At the PBE0 level, SnClF3 in Cmcm (at 4 GPa) shows a calculated smallest direct gap of 4.632 eV.
At the B3PW91 level, A-type yttrium oxide in P-3m1, no. 164 (-1% uniaxial strain along [11-20]) shows a calculated smallest direct gap of 6.408 eV. When unstrained Y2O3 (Ia-3) is measured, the band gap is 5.6 eV (approximate).
At the DFT (LDA) level, NaF5 in I41/amd, no. 141 shows a calculated smallest direct gap of 1.119 eV.
At the DFT-HSE06 level, tritin tetroxide in P21/c, no. 14 shows a calculated smallest direct gap of 3.050 eV.
According to GW (G0W0 from r²SCAN), Ba3ZrTi2O9 in Amm2, no. 38 (-1% biaxial strain in the (001) plane) has a calculated smallest direct gap of 3.727 eV.
At the r²SCAN+D3(BJ) level, C5H9Br4Hg2NO2 in P1 shows a calculated smallest direct gap of 3.264 eV.
At the DFT-r2SCAN level, silver thiophosphate in Pmn21, no. 31 shows a calculated smallest direct gap of 1.592 eV. Measurements on it find a band gap of 2.43 eV (powder, diffuse reflectance).
At the rev-vdW-DF2 level, γ-SeO2 in Pmc21 (-3% biaxial strain in the (001) plane) shows a calculated smallest direct gap of 3.539 eV.
According to DFT-HSE06, ScZn3AlO6 in R3m, no. 160 has a calculated smallest direct gap of 3.850 eV.
At the DFT-HSE06 level, AgIn2F7 in R-3m (-2.25% uniaxial strain along [0001]) (remark: doubtful: two programs disagree under PBEsol) shows a calculated smallest direct gap of 2.706 eV.
At the evGW0@r²SCAN level, CdPbHg4Se2Te4 in C2, no. 5 shows a calculated smallest direct gap of 2.207 eV.
According to HISS, C8H9NOS in P-1, no. 2 (at 3 GPa) has a calculated smallest direct gap of 4.855 eV and a hole mass (harmonic mean over directions) of 1.839 m_e.